formula & symmetry & case & functional & remark & result & lab value \\
\hline
SeO2 & I41/amd & - & RPA@r2SCAN & doubtful: it includes the strain energy of another functional's geometry & heat of formation -0.1 eV per atom & SeO2 (P42/mbc): formation enthalpy -56.36 kcal/mol (291 K) \\
CuNiAl12 & R-3 & -1.5% uniaxial strain along [11-20] & BEEF-vdW & - & D(E) averaged from about 0.4 eV below to about 0.4 eV above E$_{F}$ 0.393 states/eV per atom & - \\
inverse Heusler Fe$_{2}$CoSi & F$\bar{4}$3m, No. 216 & +3% equibiaxial strain in (001), other strain components zero & GAM & - & net magnetic moment μ 1.5 μB per atom & unstrained Fe2CoSi (F-43m): saturation moment per atom 1.3 μB (polycrystal, 1.8 K, SQUID magnetometry) \\
MgHfPt$_{4}$Ga$_{2}$ & Amm2, No. 38 & - & r²SCAN & - & volume 16 Å3/atom & - \\
Ge$_{5}$MgSe$_{4}$Te$_{2}$ & Pmm2, No. 25 & - & LDA & - & D(E) averaged from about 0.4 eV below to about 0.4 eV above E$_{F}$ 0.334 states/eV per atom & - \\
Hg3WN4 & I-42m & - & LDA & - & D(E) averaged from about 0.2 eV below to about 0.2 eV above E$_{F}$ 0.099 states/eV per atom & - \\
Ba2NiF6 & P-3m1 & - & r²SCAN & - & net magnetic moment μ 0.2 μB per atom & - \\
Fe$_{2}$Si & P4/mmm, No. 123 & without spin polarization & PBEsol & - & D(E) averaged from about 0.4 eV below to about 0.4 eV above E$_{F}$ 1.179 states/eV per atom; energy relative to the ferromagnetically initialized state 117.4 meV per Fe atom & - \\